## triclinic cupric tungstate in P-1, +1% strain along the [010] axis, no transverse cell relaxation
PBE results
remark: doubtful: the gap is so narrow that the bands may be crossed or inverted
calculated Eg: 0.11 eV
observed: CuWO4 (P-1): optical gap 2.3 eV (from a fit that assumes an indirect gap, at room temperature, by optical absorption, on a single crystal)

## rhombohedral Li2BiNbS6 in R-3
SevenNet-l3i5 (machine-learned potential) results
c44: 17.86 GPa

## PbHgSe2 in R-3m
PBEsol results
V/N: 25.4 Å³ per atom

## θ-Al2Cu in I4/mcm
PBEsol results
electronic DOS in a window of about ±0.4 eV centered on the Fermi energy: 0.335 states/eV per atom